{"compound": "CdMgTe2", "space_group": "P3m1", "method": "DFT-LDA", "mean atomic volume [A^3/atom]": 33}
{"compound": "Cd5S4Te", "space_group": "I-4m2", "method": "PET-OMat-S (machine-learned potential)", "mean atomic volume [A^3/atom]": 28}
{"compound": "TiGeSi", "space_group": "Fdd2", "method": "PET-OMat-S (machine-learned potential)", "mean atomic volume [A^3/atom]": 15}
{"compound": "TiO2", "space_group": "P3121", "method": "LDA+U", "mean atomic volume [A^3/atom]": 20, "experiment": "TiO2 (P42/mnm): volume = 10.38 Å³/atom (diffraction)"}
{"compound": "WAu3", "space_group": "Fm-3m", "method": "GGA-PBE", "mean atomic volume [A^3/atom]": 17}
{"compound": "rock-salt GeC", "space_group": "Fm-3m", "method": "MACE-MPA-0 (machine-learned potential)", "mean atomic volume [A^3/atom]": 11}
{"compound": "rutile-type iridium(IV) oxide", "method": "DFT-LDA", "mean atomic volume [A^3/atom]": 10, "experiment": "volume = 10.68 Å³/atom (diffraction)"}
{"compound": "IrPtSi2", "space_group": "P21/m", "method": "GGA-PBEsol", "mean atomic volume [A^3/atom]": 15}
{"compound": "NaSbTeSe", "space_group": "P2/m", "method": "MACE-MPA-0+D3(BJ) (machine-learned potential)", "mean atomic volume [A^3/atom]": 28}
{"compound": "rutile germanium oxide", "method": "GGA-PBEsol", "mean atomic volume [A^3/atom]": 9, "experiment": "volume = 9.26 Å³/atom (diffraction)"}
{"compound": "MgZnTe2", "space_group": "P3m1", "method": "PBE+D3", "mean atomic volume [A^3/atom]": 32}
{"compound": "Na3Ag2Cl5", "space_group": "C2/m", "method": "SevenNet-l3i5+D3(BJ) (machine-learned potential)", "mean atomic volume [A^3/atom]": 22}